{"compound": "AgCuNiSn", "space_group": "Pmm2", "system": "+3% uniaxial strain along [001]", "method": "PBE", "volume [Å³/atom]": 15.8}
{"compound": "cubic strontium chloride", "system": "(001) in-plane biaxial strain of -1%", "method": "r2SCAN+D3(BJ)-ATM", "volume [Å³/atom]": 27.7, "experiment": "unstrained SrCl2 (Fm-3m): volume = 28.30 Å³/atom (diffraction)"}
{"compound": "ideal β-cristobalite silica", "system": "P = 1.5 GPa", "method": "GLLB-SC", "computed band gap [eV]": 10.04, "experiment": "SiO2 (amorphous, fused silica) at ambient pressure: band gap = 9.0 eV (298 K)"}
{"compound": "cubic IrIn", "space_group": "Pm-3m", "method": "PW91", "volume [Å³/atom]": 17.2}
{"compound": "rutile GeO2", "space_group": "P42/mnm", "system": "started as rutile", "method": "r2SCAN", "remark": "doubtful: it includes the strain energy of another functional's geometry", "energy relative to the Pbcn structure [meV/atom]": -36.29}
{"compound": "tetragonal Zn2SSe", "space_group": "P-4m2", "system": "(001) in-plane biaxial strain of +1%", "method": "PBE", "hole mass (harmonic mean over directions) [m_e]": 0.285, "energy relative to the unstrained cell [meV/atom]": 0.911, "mean in-plane stress, positive in tension [GPa]": 0.789}
{"compound": "TiAl", "space_group": "P-6m2", "system": "+1% biaxial strain in the (0001) plane", "method": "PBE", "lowest optical phonon at the zone centre (negative if imaginary) [cm⁻¹]": 180.3}
{"compound": "PtNi3Si4", "space_group": "Pm", "system": "+1.5% biaxial strain in the (001) plane, other dimensions held", "method": "PBEsol", "density of states within about 0.2 eV of the Fermi level [states/eV per atom]": 0.271, "energy relative to the unstrained cell [meV/atom]": 7.225, "mean in-plane stress, positive in tension [GPa]": 6.109}
{"compound": "orthorhombic TaBiPb2O6", "space_group": "Amm2", "system": "(001) in-plane biaxial strain of +1%", "method": "r2SCAN", "computed band gap [eV]": 1.80}
{"compound": "Ru2Cu3Al5", "space_group": "P4/mmm", "method": "SevenNet-l3i5 (machine-learned potential)", "volume [Å³/atom]": 13.4}
{"compound": "monoclinic AlGa3In2P6", "space_group": "Cm", "system": "(100) in-plane biaxial strain of +0.8%", "method": "PBEsol", "longest distance from P to its first shell of neighbours [Å]": 2.545, "strain normal to the (100) plane [%]": -0.515}
{"compound": "orthorhombic NiCo2MnC2", "space_group": "C222", "method": "PBE", "formation energy [eV/atom]": 0.27}
{"compound": "CsPbClBr2", "space_group": "P4/mmm", "method": "PBE+D3(BJ)", "mean electron effective mass [m_e]": 0.21}
{"compound": "trigonal MoZrN2", "space_group": "P-3m1", "system": "uniaxially strained by +1% along [0001]", "method": "PBEsol", "mean transverse strain [%]": -0.264}
{"compound": "rhombohedral Cu2PI", "space_group": "R-3m", "system": "in the unit cell of Mn2PI", "method": "PBEsol", "density of states within about 0.2 eV of the Fermi level [states/eV per atom]": 0.528, "mean Fermi velocity [10⁵ m/s]": 6.591}
{"compound": "cubic perovskite cesium lead chloride", "system": "(111) in-plane biaxial strain of -1.6%", "method": "PBE", "volume [Å³/atom]": 36.4, "experiment": "unstrained CsPbCl3 (Pm-3m): volume = 35.22 Å³/atom (diffraction)"}
{"compound": "monoclinic HZO (HfZrO4)", "space_group": "Pc", "method": "PBEsol+U", "mean electron effective mass [m_e]": 1.83}
{"compound": "rhombohedral NbKSe3", "space_group": "R3m", "system": "P = 3 GPa", "method": "PET-MAD-S 1.6 (machine-learned potential)", "volume [Å³/atom]": 26.0}
{"compound": "wurtzite ZnTe", "space_group": "P63mc", "system": "-3% uniaxial strain along [0001], other dimensions held", "method": "bond-order (force field)", "remark": "without LO-TO splitting", "highest zone-center phonon frequency [cm-1]": 250, "experiment": "unstrained ZnTe (zinc blende, F-43m): highest zone-centre phonon = 177 cm⁻¹ (single crystal, 300 K, off-resonance Raman)"}
{"compound": "Ta2PdS3Se3", "system": "sheet, uniaxially strained in-plane by +4.8%, normal to a shortest lattice vector", "method": "MACE-MPA-0 (machine-learned potential)", "energy relative to the unstrained cell [meV/atom]": 20.24, "uniaxial stress, positive in tension [N/m]": 3.776}
{"compound": "Sb2OTe2", "system": "sheet, under an in-plane biaxial strain of -1.5%", "method": "PBE+D3(BJ)", "electron affinity [eV]": 3.78}
{"compound": "NiCu", "space_group": "P4/nmm", "method": "PBEsol", "formation energy [eV/atom]": 0.02}
{"compound": "monoclinic Pt3CoGe4", "space_group": "Pm", "method": "SevenNet-l3i5 (machine-learned potential)", "shear modulus (Hill average) [GPa]": 29.17, "Young's modulus (Hill average) [GPa]": 81.86, "Poisson's ratio (Hill average)": 0.403, "longitudinal speed of sound in a polycrystal [km/s]": 3.839, "transverse speed of sound in a polycrystal [km/s]": 1.547, "elastic Debye temperature [K]": 207.4}
{"compound": "orthorhombic CoMgGeO4", "space_group": "Imma", "system": "(010) in-plane biaxial strain of +1%", "method": "LDA", "computed band gap [eV]": 0.18}
{"compound": "LiNbO3-type magnesium titanate", "method": "PBE", "remark": "doubtful", "mean electron effective mass [m_e]": 1.92}
{"compound": "hexagonal AgCo4Rh", "space_group": "P-6", "system": "(10-10) in-plane biaxial strain of +4.5%", "method": "MACE-MPA-0 (machine-learned potential)", "energy relative to the unstrained cell [meV/atom]": 39.26, "mean in-plane stress, positive in tension [GPa]": 10.39}
{"compound": "orthorhombic As3Al2B3N8", "space_group": "Pmm2", "method": "PBE+D3(BJ)", "density of states within about 0.4 eV of the Fermi level [states/eV per atom]": 0.254}
{"compound": "GaKSSe", "system": "sheet", "method": "PBE", "mean distance to the nearest neighbour [Å]": 2.787, "height between the outermost atoms [Å]": 7.024, "lattice constant a [Å]": 3.628, "mean distance from the K site to its 4 nearest neighbours [Å]": 3.259}
{"compound": "Sc2InN3", "space_group": "P-3m1", "system": "-2% biaxial strain in the (10-10) plane", "method": "PET-OMAD-S (machine-learned potential)", "volume [Å³/atom]": 11.3}
{"compound": "In2B4N3P3", "space_group": "Amm2", "method": "PBE+D3(BJ)", "longest distance from In to its first shell of neighbours [Å]": 2.211}
{"compound": "GeSSe", "system": "sheet", "method": "PBE", "remark": "doubtful", "ionization energy [eV]": 5.86}
{"compound": "Ta2GeTe", "space_group": "Imm2", "system": "-3% biaxial strain in the (010) plane", "method": "PBEsol", "volume [Å³/atom]": 18.4}